Compound; Space group; Case; measured; Method; Remark; ω_max(Γ) [cm-1]
Co3 Cu1 Ni2; P4/mmm; at the lattice parameters of PtNi2Co3; -; MACE-MPA-0 (machine-learned potential); without LO-TO splitting; 214
C2 Ti1 V2; R-3m; -; -; GGA-PBEsol; without LO-TO splitting; 678
Ta4N3; I4/mmm; +1.6% uniaxial strain along [001]; -; PET-OMat-S (machine-learned potential); without LO-TO splitting; 584
Al2 In2 N3 P1; Cm; +0.5% [001] uniaxial strain; -; r²SCAN; without LO-TO splitting; 685
orthorhombic CuGeO3; Pmma; +1% biaxial strain parallel to (001); unstrained CuGeO3 (Pmma): highest zone-centre phonon = 879 cm⁻¹ (Raman scattering); r2SCAN+D3(BJ); "not the ground state; without LO-TO splitting"; 867
Al3 Bi3 Ga1 P1; Cm; -; -; GGA-PBEsol; without LO-TO splitting; 395
Hf2 P1 S2; R-3m; -; -; r2SCAN+D3(BJ); without LO-TO splitting; 395
C3 N1 Ti2 V2; Cmmm; -; -; GGA-PBEsol; without LO-TO splitting; 758